Within MACE-MPA-0 (machine-learned potential), YAl3N4 (space group Pm) is found to have an average volume per atom of 12.4 Å3/atom.
Within r2SCAN+rVV10, GeSiP2 (space group P3m1) is found to have an average volume per atom of 23.3 Å3/atom.
Sn2Ge3Si3 (space group Cm) was studied in r2SCAN+rVV10, where its average volume per atom equals 24.4 Å3/atom.
NbCrCN (space group P3m1) was studied in SevenNet-l3i5 (machine-learned potential), where its average volume per atom equals 10.0 Å3/atom.
Within PBE, CdZnSi2O6 (space group R3) is found to have an average volume per atom of 10.7 Å3/atom.
Within PBE, CdZnSn2O6 (space group R3) (ε_biax = -0.8% in the (0001) plane) is found to have an average volume per atom of 12.6 Å3/atom.
Within SCAN, VGe3 (space group Pm-3n) (uniaxially strained by +0.8% along [111]) (remark: doubtful) is found to have an average volume per atom of 16.1 Å3/atom.
Within PBE, Fe2PtNi (space group Cmmm) is found to have an average volume per atom of 12.8 Å3/atom.
Within PBE+D3(BJ), wurtzite aluminum phosphide is found to have an average volume per atom of 20.3 Å3/atom.
Within PBE, bcc Fe (space group Im-3m) is found to have an average volume per atom of 11.4 Å3/atom. In experiments on it, the volume is 11.77 Å³/atom (300 K, diffraction).
Within PBEsol, InAl7P8 (space group R3m) is found to have an average volume per atom of 21.0 Å3/atom.
Within non-SCC DFTB (tight binding), γ-silicon nitride is found to have an average volume per atom of 9.3 Å3/atom. Experimentally, Si3N4 (P63/m) has a volume of 10.40 Å³/atom (295 K, diffraction).
TaMoSe4 (space group P2/m) was studied in rev-vdW-DF2, where its average volume per atom equals 21.0 Å3/atom.
Within PBE, β-germanium nitride (space group P6_3/m) is found to have an average volume per atom of 12.7 Å3/atom.
Li2BiNbO6 (space group P4/m) (16 GPa) was studied in r2SCAN, where its average volume per atom equals 11.0 Å3/atom.
Within CHGNet 0.3.0 (machine-learned potential), PtCu (space group P3m1) (+0.75% biaxial strain in the (0001) plane) is found to have an average volume per atom of 14.1 Å3/atom.